DFT results

IrO₂ [P4₂/mnm], pressurized to 6 GPa / PBEsol / volume change: -1.946 %
BCo [Pm3̄m] / RPBE / V/N: 7.8 Å³ per atom; vs experiment: BCo (Pnma): volume = 7.86 Å³/atom (diffraction)
AsB₂N [P4̄m2], +3% [110] uniaxial strain / PET-OMat-S (machine-learned potential) / strain energy: 9.050 meV per atom / σ_uniaxial (tensile > 0): 10.27 GPa
D022 Al₃Ta [I4/mmm] / PET-OMAD-S (machine-learned potential) / G_H: 82.76 GPa / polycrystalline Young's modulus (Hill): 202.6 GPa / elastic constant C11: 209.3 GPa / elastic constant C12: 114.3 GPa / elastic constant C13: 46.53 GPa / elastic constant C33: 269.3 GPa
Ga2AlN3 [I-4m2], on the lattice of In2AlN3 / LDA / hole eff. mass (directional harmonic avg.): 0.292 m_0
zinc-blende SZn, -1.6% [111] uniaxial strain / PBE+D3(BJ) / strain energy: 1.681 meV per atom / σ_uniaxial (tensile > 0): -1.609 GPa
beta-cristobalite O₂Si [I4̄2d], ε_biax = -1% in the (001) plane / PBEsol / perpendicular strain ε_⊥ along the (001) normal: 0.354 %
zinc-blende InP [F-43m], at 6 GPa / LDA / hole eff. mass (directional harmonic avg.): 0.154 m_0; vs experiment: InP (sphalerite, F-43m) at ambient pressure: hole mass = 0.4 m_e
AgAl₅MoW [P4/mmm] / EAM (force field) / G_H: 25.68 GPa / polycrystalline Young's modulus (Hill): 68.74 GPa / elastic constant C11: 108.0 GPa / elastic constant C12: 79.07 GPa / elastic constant C13: 56.13 GPa / elastic constant C33: 71.95 GPa
LaZn₅ [P6/mmm] / PET-OMAD-S (machine-learned potential) (remark: without LO-TO splitting) / highest-frequency Γ mode without LO–TO splitting: 221 1/cm
w-BN [P63mc], at 10 GPa / PBEsol / hole eff. mass (directional harmonic avg.): 0.693 m_0 / G_H: 405.4 GPa / polycrystalline Young's modulus (Hill): 921.1 GPa / elastic constant C11: 1011 GPa / elastic constant C12: 166.8 GPa; vs experiment: BN (cubic (c-BN), F-43m) at ambient pressure: shear modulus = 405 GPa; BN (hexagonal, P63/mmc) at ambient pressure: Young's modulus = 84 GPa (ceramic, hot-pressed, parallel direction)
AlGaN₃Sc [I4mm], shear strain of +1.5% between the [110] and [001] directions / PBEsol / hole eff. mass (directional harmonic avg.): 0.312 m_0 / strain energy: 1.338 meV per atom / shear stress component: 2.925 GPa
CuRhTa₂ [I4/mmm] / PBEsol / lowest Γ-point phonon frequency excluding acoustic modes (imaginary reported as negative): 116.5 1/cm / phonon-induced electrical resistivity parallel to the basal plane at 300 K: 21.58 μΩ-cm / phonon-limited electrical resistivity ρ_c at 300 K: 20.11 μΩ-cm / electron-phonon coupling constant λ: 0.630 / conduction-electron mean free path at 300 K: 4.123 nm
AlInO₃ [R3m], ε_biax = -2.4% in the (0001) plane / MACE-MPA-0 (machine-learned potential) / strain energy: 14.19 meV per atom / mean in-plane stress (negative in compression): -8.783 GPa
Cl₆Cs₂Ge [Fm3̄m] / PBEsol / B_0: 12 GPa
Al₂RhRu [P4/mmm] / MACE-MPA-0 (machine-learned potential) / G_H: 134.1 GPa / polycrystalline Young's modulus (Hill): 329.9 GPa / elastic constant C11: 380.4 GPa / elastic constant C12: 124.6 GPa / elastic constant C13: 113.1 GPa / elastic constant C33: 372.5 GPa